Simulation summary

hybrid DFT (HSE06) gives orthorhombic potassium sodium indium phosphide (K2NaInP2) [Ibam, #72] a high-frequency dielectric constant of 5.76, a lowest optical phonon frequency ω_opt(Γ) of 69 cm-1 and a highest Γ-point phonon frequency including LO–TO splitting of 292 cm-1.

r²SCAN+rVV10 gives hexagonal Sc-Ru-Al compound Sc2RuAl3 [P6_3/mmc, #194] (remark: the magnetic order is undecided) a net spin moment of 0.1 μB/atom.

HSEsol predicts that triclinic CdIn3AsTe4 [P1, #1] has a calculated E_g^dir of 1.33 eV, a calculated energy gap including spin-orbit interaction of 1.06 eV, a density of 5.84 g cm⁻³ and a formation energy with respect to competing phases of 8 meV atom⁻¹.

DFT (r2SCAN) predicts that hexagonal lutetium gold oxide (LuAuO2) [P6_3/mmc, #194] has a net spin moment of 0.0 μB/atom.

hybrid DFT (HSE06) gives YAB (YAl3(BO3)4) [R32, #155] a calculated E_g^dir of 7.42 eV and a calculated energy gap including spin-orbit interaction of 7.37 eV. When it is measured, the optical gap is 7.5 eV (ultraviolet transmission cutoff) and the optical gap is 7.29 eV (vacuum-ultraviolet transmission cutoff).

DFT (r2SCAN) gives Hf2CS MAX phase [P6_3/mmc, #194] a shear modulus G of 132 GPa and an elastic modulus of 320 GPa.

linear response in r²SCAN predicts that Hf2InC MAX phase has a total EPC strength of 0.17.

Boltzmann equation in the hybrid HSE06 predicts that orthorhombic CdInSbTe [Pmn2_1, #31] (temperature: 300) has an average lattice thermal conductivity at 300 K (HSE06) of 5.6 W/(m·K), a smallest eigenvalue of κ_lat (HSE06, phonon BTE, T = 300 K) of 5.09 W/(m·K), a ratio of largest to smallest principal lattice thermal conductivity at 300 K from the phonon Boltzmann equation at the HSE06 level of 1.19, a HSE06-BTE average phonon linewidth normalized by frequency at 300 K of 1.50 % and an off-diagonal share of the lattice thermal conductivity at 300 K in an HSE06 BTE calculation of 1.23 %.

DFT (r2SCAN) gives Pr2Ni2Cd [P4/mbm] a root mean square Fermi velocity of 3.97 10⁵ m/s.

DFT (r2SCAN) gives wurtzite MgTe [P6_3mc, #186] a volume per atom of 34 Å^3/atom. In experiments on it, the volume is 32.42 Å³/atom (diffraction).

phonons at Γ and the response to a field (r²SCAN+rVV10) predicts that ThSe2 [Pnma] has a zero-frequency dielectric constant ε(0) given to AMSET of 26.6 and an effective polar phonon energy of 22 meV.

DFT (r2SCAN) predicts that orthorhombic titanium tin oxide (Ti2Sn3O10) [Cmmm, #65] has an ion-clamped dielectric constant (r²SCAN) of 4.98.